{"compound": "Ga3PAs2", "space_group": "Imm2", "method": "PET-OMAD-S (machine-learned potential)", "lowest optical phonon at the zone centre (negative if imaginary) [cm⁻¹]": 71.31}
{"compound": "MoNbN2", "space_group": "P-3m1", "system": "-2% uniaxial strain along [0001]", "method": "GGA-PBE", "density of states within about 0.2 eV of the Fermi level [states/eV per atom]": 0.399, "uniaxial stress, positive in tension [GPa]": -14.05}
{"compound": "NiTiLa2O6", "space_group": "Fm-3m", "method": "PBEsol+U", "net moment [μB/atom]": 0.2}
{"compound": "GaMg6Sb", "space_group": "P-6m2", "method": "r2SCAN+SOC", "remark": "doubtful: it includes the strain energy of another functional's geometry", "energy of formation [eV/atom]": -0.1}
{"compound": "Bi3Mg2Ba3", "space_group": "P-4m2", "system": "at 6 GPa", "method": "GGA-PBE", "change in volume [%]": -20.34}
{"compound": "TiVSi2", "space_group": "Pmmm", "method": "GGA-PBEsol", "remark": "doubtful: it includes the strain energy of another functional's geometry", "energy of formation [eV/atom]": -0.5}
{"compound": "Zn6MoV", "space_group": "P4/mmm", "system": "+2.4% biaxial strain in the (100) plane", "method": "GGA-PBE", "density of states within about 0.2 eV of the Fermi level [states/eV per atom]": 0.325}
{"compound": "Ni3Pd3CoMn", "space_group": "P4mm", "system": "-2% uniaxial strain along [001]", "method": "PET-OMat-S (machine-learned potential)", "energy relative to the unstrained cell [meV/atom]": 1.739, "uniaxial stress, positive in tension [GPa]": -2.053}
{"compound": "niobium arsenide", "space_group": "I4_1md", "system": "-1.5% uniaxial strain along [100]", "method": "GGA-PBE", "remark": "without LO-TO splitting", "top optical phonon [cm-1]": 264, "observed": "unstrained NbAs (non-centrosymmetric body-centred tetragonal (NbAs type), I41md): highest zone-centre phonon = 268.2 cm⁻¹ (single crystal, 300 K, polarized micro-Raman)"}
{"compound": "zinc blende ZnTe", "method": "PBE+D3", "volume [Å³/atom]": 30, "observed": "volume = 28.22 Å³/atom (diffraction)"}
{"compound": "rock-salt SnTe", "space_group": "Fm-3m", "method": "SevenNet-l3i5 (machine-learned potential)", "bulk modulus [GPa]": 39, "observed": "bulk modulus = 37.8 GPa (isotropic average of measured elastic constants)"}
{"compound": "Al2BaSi2", "space_group": "Pnma", "system": "-0.75% biaxial strain in the (001) plane", "method": "GGA-PBE", "volume [Å³/atom]": 23, "observed": "unstrained Al2BaSi2 (Pnma): volume = 23.17 Å³/atom (90 K, diffraction)"}
{"compound": "WAu2S4", "space_group": "P-42m", "system": "+3% uniaxial strain along [110]", "method": "LDA", "calculated band gap [eV]": 0.6}
{"compound": "ZrHf2C2N", "space_group": "P-3m1", "method": "GGA-PBE", "calculated band gap [eV]": 0.0}
{"compound": "ScBiSTe2", "system": "sheet, +2% biaxial strain in its plane", "method": "GGA-PBEsol", "remark": "doubtful", "ionization energy [eV]": 6.0}
{"compound": "NiPtGeSi", "space_group": "P2_1/m", "method": "GGA-PBE", "density of states within about 0.2 eV of the Fermi level [states/eV per atom]": 0.371}
{"compound": "MoWGeSi3", "space_group": "P4mm", "method": "LDA+SOC", "calculated band gap [eV]": 0.0}
{"compound": "SnSi3CGe3", "space_group": "Pmm2", "system": "-1.2% biaxial strain in the (001) plane", "method": "GGA-PBEsol", "calculated band gap [eV]": 0.0}
{"compound": "willemite-II silicon nitride", "system": "+1.5% biaxial strain in the (111) plane", "method": "GFN1-xTB (tight binding)", "volume [Å³/atom]": 11, "observed": "unstrained Si3N4 (P63/m): volume = 10.39 Å³/atom (200 K, diffraction)"}
{"compound": "VTa2C3", "space_group": "Immm", "system": "+1.2% biaxial strain in the (001) plane", "method": "r²SCAN", "longest distance from V to its first shell of neighbours [Å]": 2.220, "strain normal to the (001) plane [%]": -0.714}
{"compound": "AlAgCs2Cl6", "space_group": "Fm-3m", "method": "PBE0", "calculated band gap [eV]": 4.4}
{"compound": "Ga2YN3", "space_group": "P-3m1", "method": "PET-MAD-S 1.6 (machine-learned potential)", "shear modulus (Hill average) [GPa]": 95.13, "Young's modulus (Hill average) [GPa]": 247.9, "elastic constant C11 [GPa]": 380.7, "elastic constant C12 [GPa]": 156.4, "elastic constant C13 [GPa]": 94.50, "elastic constant C33 [GPa]": 433.1}
{"compound": "Al8V4Lu", "space_group": "I4/mmm", "method": "GGA-PBE", "lattice constant a [Å]": 9.047, "lattice constant c [Å]": 5.237}
{"compound": "bcc antimony", "method": "WC", "volume [Å³/atom]": 26, "observed": "Sb (R-3m): volume = 29.96 Å³/atom (4 K, diffraction)"}
{"compound": "SnHgAl2", "space_group": "Cm", "method": "MACE-MPA-0 (machine-learned potential)", "remark": "doubtful", "shear modulus (Hill average) [GPa]": 10.28, "Young's modulus (Hill average) [GPa]": 29.02, "Poisson's ratio (Hill average)": 0.411, "longitudinal speed of sound in a polycrystal [km/s]": 3.116, "transverse speed of sound in a polycrystal [km/s]": 1.208, "elastic Debye temperature [K]": 145.5}
{"compound": "ordered Sn0.125Si0.375Ge0.5", "space_group": "Amm2", "system": "-3% biaxial strain in the (010) plane, other dimensions held", "method": "GGA-PBE", "mean distance to the nearest neighbour [Å]": 2.408, "shortest distance from Ge to its first shell of neighbours [Å]": 2.369, "longest distance from Ge to its first shell of neighbours [Å]": 2.573}
{"compound": "Mn2CoFeGe2", "space_group": "P-6m2", "method": "GGA-PBEsol", "volume [Å³/atom]": 12}
{"compound": "Nb5S8", "system": "sheet, +1.6% biaxial strain in its plane", "method": "PET-OMAD-S (machine-learned potential)", "energy relative to the unstrained cell [meV/atom]": 5.808, "mean in-plane stress, positive in tension [N/m]": 3.934}
{"compound": "ordered Hf0.2Zr0.8N", "space_group": "I4/m", "method": "SCAN", "density of states within about 0.2 eV of the Fermi level [states/eV per atom]": 0.336}
{"compound": "GaTlZnO4", "space_group": "R3m", "system": "+2% uniaxial strain along [11-20]", "method": "GGA-PBE", "energy relative to the unstrained cell [meV/atom]": 1.735, "uniaxial stress, positive in tension [GPa]": 2.154}
{"compound": "ordered Mg0.25Zn0.75O", "space_group": "P3m1", "method": "LDA", "hole mass (harmonic mean over directions) [m_e]": 0.634}
{"compound": "ordered Hf0.25Zr0.75O2", "space_group": "P-42m", "system": "-1% biaxial strain in the (001) plane", "method": "LDA", "calculated band gap [eV]": 4.1}